{"compound": "LiBaInSb2", "space_group": "I-4m2", "method": "PBEsol+D3(BJ)", "remark": "doubtful: it includes the strain energy of another functional's geometry", "ΔHf [eV/atom]": -0.7}
{"compound": "monoclinic Al2Ga2AsSb3", "space_group": "Cm, No. 8", "method": "hybrid DFT (HSE06)", "average electron effective mass [m0]": 0.10}
{"compound": "orthorhombic AlB2PAs2", "space_group": "Imm2, No. 44", "method": "PET-OMat-S (machine-learned potential)", "lowest zone-center optical phonon frequency (negative if imaginary) [cm-1]": 163.8}
{"compound": "hexagonal intermetallic Zr6NiGa2", "space_group": "P-62m, No. 189", "system": "at 6 GPa", "method": "OFR2", "volume per atom [Å^3/atom]": 19}
{"compound": "Nb2W5", "space_group": "R-3m", "method": "DFT (r2SCAN)", "lowest zone-center optical phonon frequency (negative if imaginary) [cm-1]": 141.9}
{"compound": "trigonal Ga2AlP3 (gallium aluminum phosphide)", "space_group": "P3m1, No. 156", "method": "DFT (r2SCAN)", "lowest zone-center optical phonon frequency (negative if imaginary) [cm-1]": 52.90}
{"compound": "tetragonal Sr2PbO4 (strontium lead oxide)", "space_group": "I4/mmm, No. 139", "system": "on the lattice of Sr2GeO4", "method": "RS-DDH", "computed VBM–CBM gap [eV]": 3.7, "lab value": "Sr2PbO4 (Pbam): optical gap = 1.75 eV (roughly, at room temperature, by diffuse reflectance, on a powder)"}
{"compound": "KNaCdTe2", "space_group": "I-4m2", "method": "DFT (PBEsol)", "bulk modulus K [GPa]": 19}
{"compound": "Ta4NbW", "space_group": "C2/m", "method": "DFT (PBEsol)", "lowest zone-center optical phonon frequency (negative if imaginary) [cm-1]": 109.5}
{"compound": "monoclinic ZnNa2GeSe4", "space_group": "Pc, No. 7", "method": "DFT (PBEsol)", "average electron effective mass [m0]": 0.23}
{"compound": "orthorhombic intermetallic NbCoMo4", "space_group": "Cmm2, No. 35", "method": "DFT (PBEsol)", "N(E) within ~0.2 eV of EF [states/eV per atom]": 0.765}
{"compound": "MgZn6Se7", "space_group": "R3m", "method": "DFT (r2SCAN)", "crystallographic density Dx [g/cm³]": 4.953, "average distance from each atom to its closest neighbor [Å]": 2.458, "unit cell dimension a [Å]": 4.031, "lattice constant c [Å]": 69.28, "mean Se-site bond distance (CN = 4) [Å]": 2.471}
{"compound": "tetragonal K3NaTe2 (potassium sodium telluride)", "space_group": "P-4m2, No. 115", "method": "optB88-vdW", "remark": "doubtful", "direction-averaged hole mass mh (harmonic mean) [m0]": 8.297}
{"compound": "monoclinic Ga2Se3S2", "space_group": "Cm, No. 8", "method": "rVV10", "volume per atom [Å^3/atom]": 24}
{"compound": "tetragonal AlGa2PSb2", "space_group": "I-4m2, No. 119", "method": "hybrid DFT (HSE06)", "ΔHf [eV/atom]": 0.1}
{"compound": "Ti2CSi", "space_group": "P63/mmc", "method": "HISS", "remark": "doubtful", "N(E) within ~0.2 eV of EF [states/eV per atom]": 0.271}
{"compound": "trigonal HfSSe", "space_group": "P-3m1, No. 164", "method": "RPA@r2SCAN", "ΔHf [eV/atom]": -1.7}
{"compound": "Ag2Cu3Zn", "space_group": "P4/mmm", "method": "DFT (r2SCAN)", "ΔHf [eV/atom]": 0.0}
{"compound": "monoclinic Pt8SnGe (platinum tin germanide)", "space_group": "C2/m, No. 12", "method": "WC", "N(E) within ~0.2 eV of EF [states/eV per atom]": 0.549}
{"compound": "orthorhombic intermetallic LaPd4Au", "space_group": "Cmmm, No. 65", "system": "on the lattice of LaPd4Cu", "method": "HSE12s+SOC", "computed VBM–CBM gap [eV]": 0.0}
{"compound": "tetragonal Sr3PbS4 (strontium lead sulfide)", "space_group": "P4/mmm, No. 123", "method": "hybrid DFT (HSE06)", "average electron effective mass [m0]": 0.22}
{"compound": "tetragonal CaMgAg4Se8 (calcium magnesium silver selenide)", "space_group": "I-4, No. 82", "method": "DFT (PBEsol)", "G_Hill [GPa]": 11.08, "isotropic Young's modulus in the Voigt–Reuss–Hill (VRH) scheme [GPa]": 30.83, "maximum zone-centre phonon frequency ω_max of the modelled cell [cm-1]": 248.0, "ν_VRH": 0.391, "polycrystalline longitudinal elastic wave velocity vl [km s⁻¹]": 3.239, "polycrystalline transverse sound velocity [km s⁻¹]": 1.369}
{"compound": "tetragonal intermetallic Hf3Zn2In", "space_group": "P4/mmm, No. 123", "method": "hybrid DFT (HSE06)", "c33 [GPa]": 145.0, "c44 [GPa]": 73.13, "ν_VRH": 0.315, "polycrystalline longitudinal elastic wave velocity vl [km s⁻¹]": 3.869, "polycrystalline transverse sound velocity [km s⁻¹]": 2.012, "elastic-constant Debye temperature TD [K]": 250.2}
{"compound": "orthorhombic intermetallic Pd3Cu5", "space_group": "Cmmm, No. 65", "system": "+1.6% uniaxial strain along [001]", "method": "DFT (r2SCAN)", "lowest zone-center optical phonon frequency (negative if imaginary) [cm-1]": 67.06}